CaSO4·2H2O (C2/c): calculated and measured properties

Static dielectric constant. Calculations give 6.53 with r2SCAN and r2SCAN+rVV10. Experiment gives 5.24 (298 K, component 22), 10.3 (298 K, component 33) and 4.89 (gypsum, at 110 GHz, natural mineral).

Longitudinal speed of sound. Calculations give 5.67 km/s with r2SCAN+rVV10. In the lab it is 5200 m/s, or 5.2 km/s (gypsum, average velocity for the mineral) and 5800 m/s, or 5.8 km/s (gypsum, 298 K, average over crystal directions).

Transverse speed of sound. Calculations give 2.83 km/s with r2SCAN+rVV10. Measurements give 2.58 km/s (from the elastic moduli and density) and 2.578 km/s (295 K, Voigt-Reuss-Hill average of measured elastic constants).

Formation energy. Calculations give -1.755 eV/atom with r2SCAN+rVV10, -1.715 eV/atom with r2SCAN and -1.746 eV/atom with r2SCAN+D3. Experiment gives -2023 kJ/mol for CaSO4(H2O)2, or -1.747 eV/atom (formation enthalpy, monoclinic) and -2021.1 kJ/mol for CaSO4(H2O)2, or -1.7456 eV/atom (formation enthalpy, gypsum, 298 K).

Shear modulus. Calculations give 19 GPa with r2SCAN+rVV10. Experiment gives 15.7 GPa (gypsum, single crystal, 298 K).

Volume. Calculations give 10.19 Å³/atom with the RPA on the volume (on r2SCAN's orbitals), 10.29 Å³/atom with the RPA on the volume (on PBEsol's orbitals), 10.16 Å³/atom with r2SCAN, 9.96 Å³/atom with r2SCAN+rVV10 and 9.99 Å³/atom with r2SCAN+D3. Experiment gives 10.33 Å³/atom (diffraction).

Bulk modulus. Calculations give 51 GPa with r2SCAN+rVV10. Experiment gives 42 GPa (gypsum, single crystal, 298 K, adiabatic), 40 GPa (gypsum) and 42.5 GPa (gypsum, isotropic polycrystalline average).

Density. Calculations give 2.338 g/cm³ with derived from the RPA on the volume (on r2SCAN's orbitals), 2.39 g/cm³ with r2SCAN+rVV10, 2.34 g/cm³ with r2SCAN and 2.38 g/cm³ with r2SCAN+D3. Measurements give 2.3 g/cm³ (alabaster, massive) and 2320 kg/m³, or 2.32 g/cm³ (natural).

Poisson's ratio. Calculations give 0.33 with r2SCAN+rVV10. Measurements give 0.337 (295 K, Voigt-Reuss-Hill average of measured elastic constants).